Crystal & Symmetry & Case & Functional & Remark & Result & lab value \\
\hline
ordered Sn₀.₅Ge₀.₅O₂ & P-42₁m & - & rigid-ion Morse (force field) & - & cell volume per atom 10.6 Å³ per atom & - \\
CaMg₃O₈ & R-3 & - & DFT-PBE & - & electron effective mass m* 1.66 m_e & - \\
Mn2CO & R-3m & - & DFT (LDA) & - & cell volume per atom 8.4 Å³ per atom & - \\
BiSbSe₃ & - & isolated sheet & DFT (r2SCAN) & doubtful & EA 5.02 eV & - \\
In₂AlPAs₂ & Imm2 & applied [010]–[001] shear of +4.5% & optB86b-vdW & - & electron effective mass m* 0.05 m_e & - \\
Nb₃AsP₂ & C2 & +0.8% equibiaxial strain in (100) & PET-OMAD-S (machine-learned potential) & - & energy relative to the unstrained structure 1.926 meV atom⁻¹; mean in-plane normal stress in the tension-positive convention 2.314 GPa & - \\
PbAs₂S₄ & Pnma & - & PET-OMat-S (machine-learned potential) & - & cell volume per atom 23.9 Å³ per atom & volume 23.16 Å³/atom (diffraction) \\
Sn₂FeNbO₆ & Amm2 & - & DFT-PBE & - & maximum local spin moment 3.917 μB & - \\
PtMnSi & F-43m & - & DFT-PBE & - & calculated density 9.429 g/cm³; mean NN distance 2.515 Å; a 5.808 Å; average nearest-neighbor distance at the 8-coordinate Pt site 2.515 Å & - \\
CdMgGe₂O₆ & R3 & - & MACE-MPA-0 (machine-learned potential) & - & C44 53.27 GPa; ν_VRH 0.299; longitudinal wave velocity of the polycrystalline aggregate 6.649 km/s; transverse acoustic velocity vT in polycrystalline form 3.557 km/s; Debye temperature ΘD from the average sound velocity 533.4 K & - \\
LuScZr2O7 & Imma & - & DFT (r2SCAN) & - & calculated direct gap Eg,dir 2.620 eV & - \\
In₂Al₄PAs₅ & P3m1 & - & PET-OMat-S (machine-learned potential) & - & cell volume per atom 20.0 Å³ per atom & - \\
Ti₃Nb₂VN₆ & Amm2 & - & DFT-PBE & - & calculated band gap 0.00 eV & - \\
NbAs & P63/mmc & - & DFT (r2SCAN) & - & calculated density 7.803 g/cm³; mean NN distance 2.631 Å; a 3.492 Å; unit cell dimension c 13.53 Å; average nearest-neighbor distance at the 6-coordinate As site 2.631 Å & NbAs (tetragonal, I41md): density 7.93 g/cm³ \\
BaSrZr₂O₆ & P4/mmm & - & DFT (r2SCAN) & - & calculated density 5.729 g/cm³; mean NN distance 2.261 Å; a 5.910 Å; unit cell dimension c 4.177 Å; average nearest-neighbor distance at the 6-coordinate Zr site 2.089 Å & - \\
CsRbLu₂Se₄ & P-1 & P-1 ordering & DFT-PBE & - & hole effective mass mh* harmonically averaged over directions 0.406 m_e; total energy with respect to the C2/m-ordered phase 0.423 meV atom⁻¹ & - \\
InGa₃N₃As & Cm & - & PET-OMat-S (machine-learned potential) & without LO-TO splitting & highest phonon wavenumber at q = 0 (without LO–TO splitting) 567 1/cm & - \\
YInN2 & P4/mmm & - & PET-OMAD-S (machine-learned potential) & - & total energy with respect to the Cmmm-ordered phase 33.41 meV atom⁻¹ & - \\
Mn3NiCu2Al6 & P2/m & - & SevenNet-0 (machine-learned potential) & - & lowest optical-branch frequency at the BZ center (negative for an imaginary mode) 63.63 1/cm & - \\
HfZn₂Ge & P4/mmm & - & DFT (LDA) & - & density of states within about 0.2 eV of the Fermi energy 0.344 states/eV per atom; mean magnitude of the group velocity on the Fermi surface 7.557 10⁵ m/s & - \\
WMoS2Se2 & P-6m2 & +1% uniaxial strain along [1-100] & PBE+D3(BJ) & - & a 3.233 Å; unit cell dimension c 12.44 Å; calculated density 7.443 g/cm³; mean NN distance 2.467 Å; minimum distance from S to its nearest neighbors 2.420 Å; longest S–X distance (X = first-shell neighbor) 2.428 Å & - \\
MnP-type nickel monosilicide & Pnma & uniaxial [001] strain of +2%, laterally clamped & DFT-PBEsol & - & density of states within about 0.2 eV of the Fermi energy 0.309 states/eV per atom & - \\
RuIrCuPt & P4mm & - & DFT (LDA) & - & density of states within about 0.2 eV of the Fermi energy 0.662 states/eV per atom; mean magnitude of the group velocity on the Fermi surface 4.886 10⁵ m/s & - \\
ordered Sn₀.₁₂₅Si₀.₈₇₅C & R3m & - & DFT-PBE & - & cell volume per atom 11.2 Å³ per atom & - \\